When Mn₂AlB₂ MAB phase is calculated with PBEsol+SOC, the magnetic moment is 0.16 μB/atom.

We ran DFT (LDA) on MnTe (Cmc2₁, No. 36) (+1.6% [100] uniaxial strain) and found that its magnetic moment is 0.00 μB/atom.

We ran HISS on Sr₄BiMoH₄ (Cmmm, No. 65) and found that its magnetic moment is 0.50 μB/atom.

In experiments on unstrained Fe0.5Ni0.5 (alloy, Fm-3m), the saturation moment per atom is 1.65 μB (magnetisation). We ran DFT-r2SCAN on L10 NiFe ((110) in-plane biaxial strain of +0.5%) and found that its magnetic moment is 1.77 μB/atom.

We ran DFT-HSE06 on Ta₂Nb₂Fe (I4/mmm, No. 139) and found that its magnetic moment is 0.18 μB/atom.